trigonal SnPBr [P3m1] by optB88-vdW -> volume 27.3 Å³/atom
γ-CoV$_{2}$O$_{6}$ [P$\bar{1}$] by PBE+U -> volume 11.6 Å³/atom [observed: volume = 11.04 Å³/atom (diffraction)]
tetragonal Sc$_{5}$In$_{2}$N$_{7}$ [I4/mmm], biaxially strained by -1.5% in the (001) plane by DFT (PBEsol) -> volume 11.4 Å³/atom
trigonal Al$_{3}$Pt$_{2}$ [P$\bar{3}$m1] by DFT (PBE) -> volume 16.3 Å³/atom
monoclinic Al$_{2}$TaNbO$_{8}$ [Cm], biaxially strained by -2% in the (010) plane by MACE-MPA-0 (machine-learned potential) -> volume 11.9 Å³/atom
BP [P-6m2] by rev-vdW-DF2 -> volume 15.9 Å³/atom [observed: BP (F-43m): volume = 11.77 Å³/atom (diffraction)]
cubic Au [Fm$\bar{3}$m] by DFT (PBEsol) -> volume 17.1 Å³/atom [observed: volume = 16.88 Å³/atom (293 K, diffraction)]
hexagonal CaTiGa$_{4}$ [P6/mmm] by PET-OMat-S (machine-learned potential) -> volume 18.9 Å³/atom
tetragonal Tl$_{2}$CoP$_{2}$O$_{7}$ [P$\bar{4}$2$_{1}$m] by PBE+U -> volume 16.6 Å³/atom
tetragonal BAlN$_{2}$ [P$\bar{4}$m2] by DFT (PBEsol) -> volume 8.1 Å³/atom
orthorhombic NiCu [Cmmm], at p = 9 GPa by EAM (force field) -> volume 10.9 Å³/atom
tetragonal NaTaSO$_{2}$ [P4/mmm], biaxially strained by -2% in the (110) plane by DFT-LDA -> volume 14.5 Å³/atom
rhombohedral InBSb$_{2}$ [R3m] by DFT-LDA -> volume 25.0 Å³/atom
Mo6InS8 [R-3], -1.5% biaxial strain in the (0001) plane by r2SCAN meta-GGA -> volume 18.3 Å³/atom
cubic DyAl$_{2}$ [Fd$\bar{3}$m] by DFT (PBEsol) -> volume 19.7 Å³/atom
monoclinic Cd$_{8}$S$_{4}$Se$_{3}$Te [Pm] by MACE-MPA-0+D3(BJ) (machine-learned potential) -> volume 27.7 Å³/atom
hexagonal SnReS$_{4}$ [P$\bar{6}$m2] by rVV10 -> volume 20.8 Å³/atom
Eu2Ru2Al [Cmce] by PBE+U -> volume 22.9 Å³/atom
cubic SrBF$_{4}$I [F$\bar{4}$3m] by DFT (PBE) -> volume 18.4 Å³/atom
L21 AuAgZn$_{2}$, biaxially strained by +0.8% in the (001) plane by BLYP -> volume 17.3 Å³/atom [observed: unstrained AuAgZn2 (Fm-3m): volume = 15.60 Å³/atom (diffraction)]
MoSi2-type Au$_{2}$Al [I4/mmm] by AM05 -> volume 16.0 Å³/atom
Au2AgGe [P-6m2] by PET-OMat-S (machine-learned potential) -> volume 20.6 Å³/atom
monoclinic MgZn$_{3}$Cd$_{2}$O$_{6}$ [Cm] by PW91 -> volume 13.7 Å³/atom
CaZnAsI [Pmm2] by MACE-MPA-0 (machine-learned potential) -> volume 34.9 Å³/atom
trigonal BeCd$_{3}$S$_{2}$Se$_{2}$ [P3m1], biaxially strained by -0.5% in the (11$\bar{2}$0) plane by PET-OMAD-S (machine-learned potential) -> volume 23.5 Å³/atom
rhombohedral InGa$_{2}$AlO$_{6}$ [R3], ordered, space group R3, 100% unlike pairs by MACE-MPA-0 (machine-learned potential) -> volume 10.4 Å³/atom
orthorhombic BaPbZr$_{2}$O$_{6}$ [Cmmm] by MACE-MPA-0 (machine-learned potential) -> volume 15.1 Å³/atom
monoclinic W$_{3}$MoTe$_{8}$ [Pm] by PBE+D3(BJ) -> volume 24.6 Å³/atom
Sb2Te3 [R-3m], at 1.5 GPa by PBE+D3(BJ) -> volume 30.5 Å³/atom [observed: Sb2Te3 (R-3m) at ambient pressure: volume = 31.24 Å³/atom (diffraction)]
tetragonal KCuNbN$_{2}$ [P$\bar{4}$m2], biaxially strained by +1.6% in the (100) plane by DFT-LDA -> volume 16.4 Å³/atom
orthorhombic ZrTiTa$_{2}$Si$_{2}$ [Amm2], at p = 6 GPa by PET-OMat-S (machine-learned potential) -> volume 16.4 Å³/atom
hexagonal Zr$_{4}$AlN$_{3}$ [P6$_{3}$/mmc] by SevenNet-l3i5 (machine-learned potential) -> volume 14.5 Å³/atom